Q: What does r²SCAN give for zircon-type yttrium orthoarsenate(110) surface (I4_1/amd) (film thickness 10.0 Å)?
A: The surface energy is 1.0 J/m^2.

Q: What does GGA-PBEsol give for the (100) surface of AgIn (C2/m) (12.2 Å film)?
A: The theoretical band gap Eg is 0.0 eV.

Task: estimate the PBE+D3 result for B_{As}[0] in zinc-blende boron monoarsenide (simulation box of 54 atoms).
Answer: theoretical largest energy gap near the Fermi level 1.074 eV and theoretical E_LUMO − E_HOMO 0.000 eV
Experimentally, undoped BAs (cubic (zinc blende), F-43m) has a band gap of 1.82 eV (single crystal, 300 K, UV-visible absorption).

Q: What does PBE+D3 give for ordered Mg0.5Zn0.5O(11-20) surface (P3m1) (film thickness 8.2 Å)?
A: The ionization potential is 5.7 eV.

Q: What does PBE+D3(BJ) give for a two-dimensional (2D) nanosheet of ordered GaSe0.5S0.5 (Cm) (1L)?
A: The ionization potential is 6.0 eV.

Q: What does PW91 give for ordered Hf0.5Zr0.5Si(100) surface (Pmn2_1) (film thickness 3.8 Å) (remark: doubtful: it includes the strain energy of another functional's geometry)?
A: The surface energy is 1.9 J/m^2.

Q: What does HSEsol give for V_{S}[0] (site 2 of 2) in nickel hexathiohypodiphosphate (C2/m) (simulation box of 30 atoms) (remark: doubtful)?
A: The theoretical largest energy gap near the Fermi level is 1.932 eV.
Experimentally, NiPS3 (C2/m) has an optical gap of 1.8 eV (roughly, the onset of absorption above weak d–d peaks, between 10 and 400 K, by spectroscopic ellipsometry, on a single crystal).

Q: What does LDA give for cubic cadmium monosulfide(110) surface (F-43m) (film thickness 14.6 Å) (remark: doubtful: it includes the strain energy of another functional's geometry)?
A: The surface energy is 0.5 J/m^2.

Task: estimate the GGA-PBE result for ordered Hf0.5Zr0.5Se2(11-20) surface (R-3m) (film thickness 5.0 Å).
Answer: surface energy -0.1 J/m^2

Q: What does GGA-PBE give for Cu3Zn2 (Immm)?
A: The lattice parameter a is 2.656 angstrom, the unit-cell edge length b is 3.634 angstrom, the c lattice constant is 13.32 angstrom, the density ρ is 8.304 g/cm3, the mean NN distance is 2.601 angstrom and the smallest interatomic separation is 2.592 angstrom.

Q: What does GGA-PBEsol give for a neutral O vacancy in beta-MnO2 (P42/mnm) (24-atom cell)?
A: The average outward displacement of the defect's nearest neighbors is 0.084 angstrom and the maximum host-atom displacement is 0.145 angstrom.

Q: What does GGA-PBE give for the (100) surface of Al5P3As2 (Imm2) (3.9 Å film)?
A: The electron affinity is 3.7 eV.

Q: What does GGA-PBEsol give for La4N2Se3(100) surface (Pnnm) (film thickness 10.8 Å)?
A: The electron affinity is 3.5 eV.

Q: What does MACE-MPA-0 (machine-learned potential) give for InGaAlAs3 (P6_3mc)?
A: The formation enthalpy is -0.3 eV/atom.

Task: estimate the PBE+D3(BJ) result for ordered BeI1.5Br0.5 (Cm).
Answer: ε∞ (isotropic average) 3.683 and static refractive index n(0) averaged over directions 1.919

Q: What does GGA-PBEsol give for Li_{Na} in Na2Ti2Sb2O (I4/mmm) (1 of 10 replaced)?
A: The lattice parameter a is 4.088 angstrom, the c lattice constant is 16.69 angstrom, the ⟨dNN⟩ (dopant site, 6-fold coordination) is 2.785 angstrom and the relative change in volume per atom is -0.242 %.

Task: estimate the GGA-PBE result for KLaZr2O6 (P4/mmm).
Answer: lattice parameter a 4.139 angstrom, c lattice constant 8.372 angstrom, density ρ 5.284 g/cm3, mean NN distance 2.238 angstrom and average nearest-neighbor distance around Zr (CN = 6) 2.092 angstrom

Task: estimate the LDA result for the (11-20) surface of GaAlAsSb (P3m1) (6.3 Å film).
Answer: ionization potential 5.2 eV

Q: What does GGA-PBE give for PtNiGeSi(010) surface (Pmc2_1) (film thickness 11.9 Å)?
A: The theoretical band gap Eg is 0.0 eV.

Task: estimate the WC result for ordered In0.5Ga0.5S(100) surface (Pmn2_1) (film thickness 7.5 Å).
Answer: theoretical min. direct gap 1.447 eV

Task: estimate the RPBE result for a neutral Ti vacancy in rock-salt TiC (Fm-3m) (32-atom cell, Ti-rich) (remark: doubtful: it includes the strain energy of another functional's geometry).
Answer: E_form 8.3 eV

Task: estimate the SevenNet-l3i5 (machine-learned potential) result for the (110) surface of rock-salt BaO (Fm-3m) (9.9 Å film).
Answer: surface energy 0.8 J/m^2

Task: estimate the LDA result for ordered Sr0.6Ca0.4O (C2/m).
Answer: lowest Γ-point phonon frequency excluding acoustic modes (imaginary reported as negative) 117.2 1/cm

Q: What does GGA-PBE give for a neutral Sb vacancy (site 2 of 2) in AgAlSb4O12 (P2/m) (36-atom cell)?
A: The average outward displacement of the defect's nearest neighbors is 0.152 angstrom and the maximum host-atom displacement is 0.391 angstrom.